## C2H3AgClN (P2_1/m), at 1.5 GPa
r2SCAN results
computed bandgap energy: 3.35 eV

## Al2PtHf6 (P-62m)
HISS results
computed bandgap energy: 0.00 eV

## titanite-type CaGe2O5 (C2/c)
TM results
computed bandgap energy: 2.99 eV

## Cs2H2S (C2/c)
r2SCAN results
computed bandgap energy: 3.09 eV

## ordered Cd0.25Hg0.25Zn0.5Se (P-42m)
HSE06 results
computed bandgap energy: 1.28 eV

## ordered AgGa0.5Al0.5O2 (I-4)
GAM results
computed bandgap energy: 0.91 eV

## LiBeAs (P63mc)
HSE06 results
computed bandgap energy: 1.97 eV

## ordered In0.25Ga0.25Al0.5P (Cm), -4.5% biaxial (001) strain at constant perpendicular cell length
HSE06 results
computed bandgap energy: 1.78 eV

## lutetium tantalate (P2/c), in the GaTaO4 lattice
HSE06 results
computed bandgap energy: 5.68 eV

## Al2InNAs2 (I-4m2), +3% biaxial (001) strain at constant perpendicular cell length
HSE06 results
computed bandgap energy: 0.40 eV

## Ge2N2O (Cmc2_1)
DD-RSH-CAM results
computed bandgap energy: 5.75 eV

## ZnCd5O6 (P-4m2)
PBEsol0 results
computed bandgap energy: 2.30 eV
observed: ZnCd5O6 (alloy, Fm-3m): optical gap = 2.88 eV (film, optical absorption)